Crystal	Symmetry	Functional	Remark	Result	experiment
ZrCl₄	P2/c	B3LYP	it relaxed far from the starting structure	formation energy -2.05 eV per atom	formation enthalpy = -980.5 kJ/mol (single crystal, 298 K)
ZnCr2O4	Fd-3m	HSE06+D3	-	lattice constant a 8.268 angstrom	a = 8.33 Å (295 K, powder X-ray diffraction)
Ag5IO6	R-3c	vdW-DF-cx	-	lattice constant a 5.841 angstrom; lattice parameter c 32.781 angstrom	a = 5.937, c = 32.147 Å (diffraction)
Au₂Ho	I4/mmm	PBE0	-	lattice constant a 3.701 angstrom; lattice parameter c 8.991 angstrom	a = 3.677, c = 8.94 Å (diffraction)